Computed values

Experimentally, CaIrO3 (Cmcm) at ambient pressure has a saturation moment per atom of 0.008 μB (polycrystal, 5 K, SQUID magnetometry). PBEsol gives post-perovskite calcium iridate (under 8 GPa pressure) (remark: doubtful) a magnetic moment of 0.1 μB/atom.
PBE predicts that ordered In0.75Ga0.25Sb in No. 6 has a formation energy of -0.1 eV/atom.
PBE predicts that CsRbSnI6 in No. 216 (+2.25% [111] uniaxial strain) has a volume of 49 Å³/atom.
PBEsol predicts that CoNi4Si10 in I4/m (at 2.5 GPa) has a volume of 13 Å³/atom.
LDA gives ordered Sn0.25Ge0.25Si0.5O2 in No. 5 a calculated band gap of 3.2 eV.
PBE predicts that Nb2Se5 in No. 25 has a density of states within about 0.4 eV of the Fermi level of 0.498 states/eV per atom.
SevenNet-0 (machine-learned potential) gives Hf2ZrSnO8 in Pmm2 a lowest optical phonon at the zone centre (negative if imaginary) of -62.18 cm⁻¹.
CHGNet 0.3.0 (machine-learned potential) gives Ga8P3As5 in P2 (-1.5% uniaxial strain along [100]) a volume of 22 Å³/atom.